compound  symmetry  system  theory  remark  result  lab value
rhombohedral Cd<sub>3</sub>SSe<sub>2</sub>  R3, no. 146  biaxially strained by +3% in the (0001) plane, cell otherwise fixed  PBE+D3(BJ)  -  electron effective mass m* 0.07 m_e  -
orthorhombic titanium monosilicide  Cmmm, no. 65  +2.25% isotropic strain within the (001) plane  PBEsol  -  average DOS within approximately ±0.2 eV of the Fermi level 0.576 states/eV per atom; ΔE vs. the undeformed cell 9.608 meV per atom; mean in-plane stress σ<sub>∥</sub> (positive = tensile) 4.581 GPa  -
WMoS4  Pm  +0.75% biaxial strain in the (001) plane  rev-vdW-DF2  -  directionally averaged hole effective mass (harmonic mean) 0.687 m_e; ΔE vs. the undeformed cell 1.760 meV per atom; mean in-plane stress σ<sub>∥</sub> (positive = tensile) 2.069 GPa  -
niobium disulphide  -  isolated sheet, in-plane strain: +3%, biaxial  GFN1-xTB (tight binding)  without LO-TO splitting  highest Γ-point phonon frequency 312 cm⁻¹  -
Sc5YN6  P2/m  -  PET-MAD-S 1.6 (machine-learned potential)  -  frequency of the lowest Γ-point optical mode (negative values denote imaginary frequencies) 160.3 cm⁻¹  -
orthorhombic In<sub>6</sub>AlAs<sub>4</sub>Sb<sub>3</sub>  Imm2, no. 44  +0.5% isotropic strain within the (001) plane  SevenNet-l3i5+D3(BJ) (machine-learned potential)  -  volume 31 Å³/atom  -
rhombohedral ordered In<sub>0.5</sub>Ga<sub>0.5</sub>Bi  R3m, no. 160  -1.6% isotropic strain within the (0001) plane  LDA  -  volume 33 Å³/atom  -
AlTaO4  Cmmm  -  PBE  -  formation energy from the elements -2.9 eV per atom  -
cupric bromide  -  isolated sheet  PBEsol  -  mean distance to the closest neighbouring atom 2.537 Å; thickness d from the bottommost to the topmost atom 2.873 Å; lattice parameter along the a axis 3.622 Å; average of the 6 shortest interatomic distances from the Cu site 2.537 Å  -
B2 ZrRu  Pm-3m  at 3 GPa  MACE-MPA-0 (machine-learned potential)  -  volume 17 Å³/atom  ZrRu (Pm-3m) at ambient pressure: volume = 17.21 Å³/atom (diffraction)
AlTaSe<sub>2</sub>Te<sub>2</sub>  -  isolated sheet, uniaxial strain of +3% parallel to the shortest primitive vector, no Poisson relaxation  PBEsol  -  average DOS within approximately ±0.2 eV of the Fermi level 0.316 states/eV per atom; in-plane uniaxial stress (+ tensile, − compressive) 0.796 N/m  -
tetragonal NaBaZrBiO<sub>6</sub>  P4/nmm, no. 129  -  r2SCAN  doubtful  directionally averaged hole effective mass (harmonic mean) 1.446 m_e  -
orthorhombic BaPb<sub>2</sub>Zr<sub>3</sub>O<sub>9</sub>  Amm2, no. 38  -  PBEsol  -  electron effective mass m* 0.77 m_e  -
tetragonal Fe<sub>4</sub>RhCo<sub>3</sub>  P4/mmm, no. 123  -2.4% isotropic strain within the (001) plane  MACE-MPA-0 (machine-learned potential)  -  volume 12 Å³/atom  -
trigonal Ti<sub>2</sub>NbAlC<sub>2</sub>  P3m1, no. 156  -  PBE  -  volume 13 Å³/atom  -
V3Sb2  R-3m  -  MACE-MPA-0 (machine-learned potential)  -  volume 18 Å³/atom  -